DFT results

Task: estimate the r2SCAN result for KRuO3 (R-3).
Answer: volume per atom 14.4 Å³/atom

Q: What does r2SCAN give for HgZn4S2Te3 (Cm) ((001) in-plane biaxial strain of -0.75%)?
A: The volume per atom is 25.7 Å³/atom.

Q: What does HSE06 give for Cs2NaCrF6 (Fm-3m)?
A: The volume per atom is 16.8 Å³/atom.
Experimentally, Cs2NaCrF6 (R-3m) has a volume of 16.88 Å³/atom (diffraction).

Task: estimate the r2SCAN+D3(BJ) result for TiPt2S2Se4 (P3m1) (at 1.5 GPa).
Answer: volume per atom 19.9 Å³/atom